Computed values

* inverse spinel dizinc stannate (P4₁22): HSE06 calculated smallest direct gap 3.30 eV
* KSc(SO₄)₂ (C2/m): r2SCAN+rVV10 crystal density 2.67 g cm⁻³, energy above the lowest-energy combination of other phases -24 meV per atom, atomisation energy per atom 5.09 eV/atom; vs observed: density = 2.49 g/cm³ (monoclinic, KFe(SO4)2 type, directly measured density)
* ZrCu₂Si₂ (I4/mmm): r2SCAN average volume per atom 14 Å^3/atom
* WZnAl₂ (I4/mmm): G₀W₀@r2SCAN G0W0 electron lifetime at 2 eV 18.03 fs, inelastic mean free path of electrons at 2 eV from one-shot GW 7.5 nm, inelastic mean free path of electrons at 5 eV from one-shot GW 2.0 nm, inelastic lifetime τ of 2 eV holes in the G0W0 approximation 14.3 fs, G0W0 hole inelastic mean free path at 2 eV 5.4 nm
* Nd₄Mg₃Co₂ (P2/m): r2SCAN+DMFT at 600 K with a fixed double counting, paramagnetic, with an assumed rate for phonons (remark: with mostly assumed scattering) DMFT-calculated specific electrical resistance at 600 K 88 micro-ohm cm, Seebeck coefficient S at T = 600 K from dynamical mean-field theory -6.9 μV/K
* Ba₂Bi₂O₅ (P2₁/c): DD-r2SCANH with spin-orbit coupling excess of the smallest direct bandgap over the fundamental bandgap at the DD-r2SCANH level 0.12 eV
* NaSn₄Se₅ (I4/m): r2SCAN+rVV10, quasi-harmonic to first order thermal pressure coefficient αK_T at 300 K calculated with r²SCAN 4.16 MPa/K, average Grüneisen parameter at 300 K (r2SCAN) 2.63, α_V/3 at 300 K (r2SCAN) 27.8 10⁻⁶/K
* Nb₃Ir (Pm-3n): r2SCAN crystal density 11.46 g cm⁻³, energy above the lowest-energy combination of other phases -115 meV per atom, atomisation energy per atom 7.09 eV/atom, DOS at the Fermi level 0.54 per eV per atom; vs observed: density = 11.52 g/cm³
* 2H-SnS2 (P-3m1): HSE06+D3 average volume per atom 22 Å^3/atom
* Ga₂TeSe₂ (I4₁md): rev-vdW-DF2 average volume per atom 29 Å^3/atom; vs observed: volume = 28.26 Å³/atom (diffraction)
* V₃Ni₇ (C2/m): r2SCAN bulk elastic modulus 226 GPa
* Ni₃₄Tc₃O₄₀ (I4/mmm): r2SCAN+U largest local moment 1.74 μB, net magnetization 0.14 T, energy by which FM order is favored over the best competing order -93 meV per magnetic atom